DFT results

PBE+D3(BJ) gives MoW3S5Se3 (Pm, no. 6) a volume of 18.3 Å³/atom.

LDA gives InGa3Se4 (P3m1) (remark: doubtful: it includes the strain energy of another functional's geometry) an energy of formation of -0.53 eV/atom.

EAM (force field) gives NiCu9 (P-6m2) (+1% uniaxial strain along [11-20]) a volume of 11.9 Å³/atom.

PBEsol gives SrCaGaTaO6 (I-4) (+3.6% biaxial strain in the (001) plane, other dimensions held) (remark: doubtful) a hole mass (harmonic mean over directions) of 2.066 m_e.

PET-OMat-S (machine-learned potential) predicts that vanadium(IV) oxide (I4/mmm, no. 139) has a volume of 24.8 Å³/atom. Measurements on VO2 (P21/c) find a volume of 9.79 Å³/atom (diffraction).

MS2 predicts that Al3P2As (P3m1, no. 156) (+1.5% uniaxial strain along [0001], other dimensions held) has an energy relative to the unstrained cell of 2.542 meV/atom and a uniaxial stress, positive in tension of 2.535 GPa.

PBEsol predicts that In2GaP2As (P3m1) (+2% biaxial strain in the (10-10) plane) has an energy relative to the unstrained cell of 7.219 meV/atom and a mean in-plane stress, positive in tension of 2.398 GPa.

LDA gives AlSb (F-43m) (-4.5% biaxial strain in the (001) plane, other dimensions held) (remark: doubtful: the k-points may have missed a band edge, or a crossing of bands) a mean electron mass of 0.34 m_e. When unstrained AlSb (zincblende, F-43m) is measured, the electron mass is 0.39 m_e.

EAM (force field) gives Ag13Mg3 (P4mm, no. 99) (remark: without LO-TO splitting) a top optical phonon of 276 cm-1.

PBEsol gives PtLa3 (P6_3/mmc, no. 194) an energy of formation of -0.38 eV/atom.

PBEsol predicts that Ta2YLuO8 (P2, no. 3) has a mean distance from the Y site to its 6 nearest neighbours of 2.295 Å.

LDA predicts that MoSSe (P-6m2, no. 187) (+1.2% biaxial strain in the (0001) plane) has a mean electron mass of 0.60 m_e.

MACE-MPA-0 (machine-learned potential) gives AlGa2In3Sb6 (P3m1, no. 156) (P3m1 order with 12% unlike pairs) a volume of 32.9 Å³/atom.

PET-MAD-S 1.6 (machine-learned potential) predicts that Si5Ge3 (P-43m) (at 2 GPa) (remark: without LO-TO splitting) has a top optical phonon of 480 cm-1.

AM05 predicts that Cu2K3Rb3O2 (P-4m2, no. 115) has an energy of formation of -0.34 eV/atom.

LDA predicts that SnInTe2 (P4/mmm, no. 123) (+1% biaxial strain in the (001) plane, other dimensions held) has a density of states within about 0.2 eV of the Fermi level of 0.417 states/eV per atom, a mean Fermi velocity of 6.155 10⁵ m/s, an energy relative to the unstrained cell of 1.995 meV/atom and a mean in-plane stress, positive in tension of 1.184 GPa.

PBEsol predicts that a sheet of P (+0.8% uniaxial strain along a shortest lattice vector) has a lowest optical phonon at the zone centre (negative if imaginary) of 108.5 cm⁻¹.

r2SCAN predicts that Mn2La2O3Se2 (I4/mmm, no. 139) (-3% uniaxial strain along [100]) has a net moment of 0.00 μB/atom.

PBEsol gives BiCd2 (P6_3/mmc, no. 194) a volume of 25.3 Å³/atom.

PET-OMat-S (machine-learned potential) gives cubic rhenium(VI) oxide (+1% biaxial strain in the (110) plane) a volume of 13.8 Å³/atom. Measurements on unstrained ReO3 (Pm-3m) find a volume of 13.02 Å³/atom (diffraction).

PBEsol predicts that CrZr2Hf (Pmmm, no. 47) has a lattice constant a of 3.298 Å, a lattice constant b of 4.778 Å, a lattice constant c of 4.877 Å, a density of 8.921 g/cm³, a mean distance to the nearest neighbour of 2.903 Å and a shortest distance from Cr to its first shell of neighbours of 2.903 Å.

RPBE predicts that LiInO (P4/mmm, no. 123) has a bulk modulus of 61 GPa.

rev-vdW-DF2 gives IrAsF (P3m1, no. 156) (at 2 GPa) a density of states within about 0.2 eV of the Fermi level of 0.974 states/eV per atom and a mean Fermi velocity of 2.210 10⁵ m/s.

LDA predicts that Pt2TiSe6 (P-3m1, no. 164) has a density of states within about 0.2 eV of the Fermi level of 0.263 states/eV per atom.

PBEsol gives CsRbBiTlCl6 (F-43m) a volume of 35.8 Å³/atom.

LDA gives InSc2AlN4 (P-4m2) a calculated band gap of 1.82 eV.

PBE+D3(BJ) gives TaMoS4 (P-3m1) (remark: doubtful) a density of states within about 0.4 eV of the Fermi level of 0.319 states/eV per atom.

PBE gives AlInP2 (P-4m2, no. 115) (-1% uniaxial strain along [110]) a mean transverse strain of 0.345 %.

PBEsol predicts that Pb3SeTe2 (P3m1, no. 156) has a volume of 40.7 Å³/atom.

rigid-ion Morse (force field) predicts that silicon(IV) oxide (P3_121, no. 152) (+3.6% biaxial strain in the (0001) plane) has a volume of 13.5 Å³/atom. Experiment gives unstrained SiO2 (P3221) a volume of 12.55 Å³/atom (diffraction).

PET-OMAD-S (machine-learned potential) predicts that Ru2TaPt (Fm-3m, no. 225) (remark: doubtful: the cell is unstable against strain in DFT) has an elastic constant C11 of 211.2 GPa, an elastic constant C12 of 309.2 GPa and an elastic constant C44 of 129.7 GPa.

r2SCAN gives AgKB2H8 (P3m1, no. 156) a calculated band gap of 3.49 eV.